formula & space group & case & lab value & functional & remark & top optical phonon [cm-1] \\
\hline
10H-silicon carbide & P3m1, no. 156 & at p = 8 GPa & SiC (3-layer polytype, F-43m) at ambient pressure: highest zone-centre phonon = 795 cm⁻¹ (Raman) & DFT (PBEsol) & without LO-TO splitting & 977 \\
Ta-Au compound TaAu & P4/mmm, no. 123 & - & - & HSE06 hybrid DFT & without LO-TO splitting & 146 \\
YAlO$_3$ (yttrium orthoaluminate) & Imma, no. 74 & uniaxial strain ∥ [100]: -1% & - & r2SCAN meta-GGA & without LO-TO splitting & 787 \\
Zr6MoSn & Pm-3 & - & - & DFT (PBEsol) & without LO-TO splitting & 214 \\